DFT results

Formula & Symmetry & Functional & Superconducting transition temperature from anisotropic Eliashberg theory [K] & experimental value \\
\hline
C15 CaNi2 & Fd-3m & anisotropic Eliashberg theory in PBEsol & 0.0 & - \\
tetragonal LiFeP & P4/nmm & anisotropic Eliashberg theory in PBEsol & 0.0 & superconducting temperature = 4.9 K (at the transition's onset, by radio-frequency susceptibility, on a single crystal) \\
hexagonal InTaS$_2$ & P$\bar{6}$m2 & anisotropic Eliashberg theory in PBEsol & 0.8 & - \\
tetragonal La$_2$PdPtGe$_6$ & P4mm & anisotropic Eliashberg theory in PBEsol & 0.0 & - \\